{"formula": "Bi2Te2O7", "sg": "C2/m", "case": "uniaxial strain ∥ [100]: +1%", "xc": "r2SCAN", "remark": "without LO-TO splitting", "maximum zone-center phonon frequency (no LO-TO splitting) [1/cm]": 712}
{"formula": "wurtzite InP", "sg": "P63mc", "xc": "HSE06", "remark": "without LO-TO splitting", "maximum zone-center phonon frequency (no LO-TO splitting) [1/cm]": 336, "measured": "InP (zincblende, F-43m): highest zone-centre phonon 308.2 cm⁻¹ (4.2 K, quoted from earlier work)"}
{"formula": "ordered HgSe0.625Te0.375", "sg": "P3m1", "xc": "PET-OMAD-S (machine-learned potential)", "remark": "without LO-TO splitting", "maximum zone-center phonon frequency (no LO-TO splitting) [1/cm]": 172}
{"formula": "CaZr2SeO8", "sg": "Cmmm", "case": "on the lattice of CaZr2TeO8", "xc": "PBEsol", "remark": "without LO-TO splitting", "maximum zone-center phonon frequency (no LO-TO splitting) [1/cm]": 710}
{"formula": "barium magnesium calcium selenide Ba2MgCaSe4", "sg": "P2/m", "xc": "SevenNet-l3i5 (machine-learned potential)", "remark": "without LO-TO splitting", "maximum zone-center phonon frequency (no LO-TO splitting) [1/cm]": 195}
{"formula": "beta-MoB2", "xc": "PBEsol", "remark": "without LO-TO splitting", "maximum zone-center phonon frequency (no LO-TO splitting) [1/cm]": 925}
{"formula": "ordered Ga0.5In0.5As0.25Sb0.75", "sg": "R3m", "xc": "MACE-MPA-0 (machine-learned potential)", "remark": "without LO-TO splitting", "maximum zone-center phonon frequency (no LO-TO splitting) [1/cm]": 203}
{"formula": "ordered AuIn0.5Ga0.5O2", "sg": "Pmma", "xc": "PBEsol", "remark": "without LO-TO splitting", "maximum zone-center phonon frequency (no LO-TO splitting) [1/cm]": 669}